First-principles data

* Sr-Ni compound Sr₉Ni in R3m, No. 160: r²SCAN average volume per atom 50.8 Å³/atom
* copper titanium bromide CuTiBr₄ in P2₁, No. 4: r2SCAN+U+rVV10 average volume per atom 25.4 Å³/atom
* neodymium platinum germanide NdPtGe in Imm2, No. 44: GGA-PBE average volume per atom 21.1 Å³/atom
* Cs₂O (cesium oxide) in Pnma, No. 62: r²SCAN average volume per atom 31.0 Å³/atom; vs experiment: Cs2O (R-3m): volume = 33.10 Å³/atom (diffraction)
* potassium cobalt oxide KCoO₂ in P4/nmm, No. 129: r2SCAN+rVV10 average volume per atom 13.9 Å³/atom; vs experiment: volume = 14.36 Å³/atom (diffraction)
* Hf6Co8Ir8Si7 in Fm-3m: r²SCAN average volume per atom 13.7 Å³/atom
* Ni3Sn-type Ni₃In: r²SCAN average volume per atom 12.7 Å³/atom
* bismuth magnesium telluride Bi₂MgTe₄ in R3̄m, No. 166: rev-vdW-DF2 average volume per atom 32.5 Å³/atom